Crystal	Space group	System	Functional	Volume [Å³/atom]	experimental value
orthorhombic SrPd₂H₃	Immm	-	PBEsol	11.6	-
monoclinic Ba₄HgCdAs₄	Cm	-	r²SCAN	32.9	-
Zr₂InC MAX phase	P6₃/mmc	-	PBEsol	17.9	-
rhombohedral TlSnF₃	R3c	-	rev-vdW-DF2	20.2	-
tetragonal Sr₂TiTaO₅S	P4mm	-	r²SCAN	14.5	-
hexagonal LaSeF	P6₃/mmc	-	r²SCAN	21.2	-
orthorhombic ZnNi(CN)₄	Cmcm	no spin	r²SCAN	16.6	-
orthorhombic PrPd₂Hg₄Tl₃	Amm2	-	PBEsol	22.3	-
hexagonal LaRh₄Be₆	P6̄m2	-	r²SCAN	12.8	-
CaBe2Ge2-type NdNi₂As₂	-	-	r²SCAN	16.5	volume 16.15 Å³/atom (diffraction)
cubic La₃Al	Pm3̄m	-	PBEsol	29.1	-
Cs4WO5	C2	-	r²SCAN	23.7	-
cubic LiMgSi	F4̄3m	-	PBEsol	20.0	-
RbNbO3	P4mm	-	r2SCAN+rVV10	13.6	RbNbO3 (P-1): volume 17.24 Å³/atom (diffraction)
LaPt2Be2C	I4/mmm	-	r²SCAN	14.8	-
LuThAsS	R3m	-	r²SCAN	23.2	-
orthorhombic BiAsO₃	Pna2₁	-	PBEsol	16.7	-
cubic CuBe	P2₁3	-	r²SCAN	9.8	CuBe (Pm-3m): volume 9.82 Å³/atom (diffraction)
rhombohedral Mn₂Cr₂Te₅	R3̄m	-	r2SCAN+rVV10	24.9	-
monoclinic Tl₂BiF₇	Cm	-	r²SCAN	17.0	-
SrMgSn	Pnma	-	r2SCAN+rVV10	29.2	volume 29.35 Å³/atom (diffraction)
MgTcB4	Pmmm	-	r²SCAN	8.7	-
Ba4PdHg3	Im-3m	-	r2SCAN+rVV10	33.2	-
trigonal NaLaAu₂Sb₂	P3̄m1	-	r2SCAN+rVV10	25.4	-